Calculated properties

MgHg7Cd24Se32 (P-43m) by r2SCAN+rVV10 => volume per atom 28.4 Å3/atom
CuGa15Bi8P8 (C2) by r2SCAN+rVV10 => volume per atom 24.8 Å3/atom
NaLaAgSi3 (Fmmm) by r2SCAN => volume per atom 22.3 Å3/atom
ScNi (Pm-3m) by PBEsol => volume per atom 15.2 Å3/atom; vs experiment: volume = 15.94 Å³/atom (diffraction)
Ag2InBSe4 (I-4) by r2SCAN => volume per atom 23.5 Å3/atom
Hf3Zr2N4 (C2/m) by r2SCAN => volume per atom 13.1 Å3/atom
Sc3Ni2Al4 (Cmcm) by r2SCAN => volume per atom 16.1 Å3/atom
zinc-blende ZnSe (F-43m) by r2SCAN+rVV10 => volume per atom 22.5 Å3/atom; vs experiment: volume = 22.55 Å³/atom (diffraction)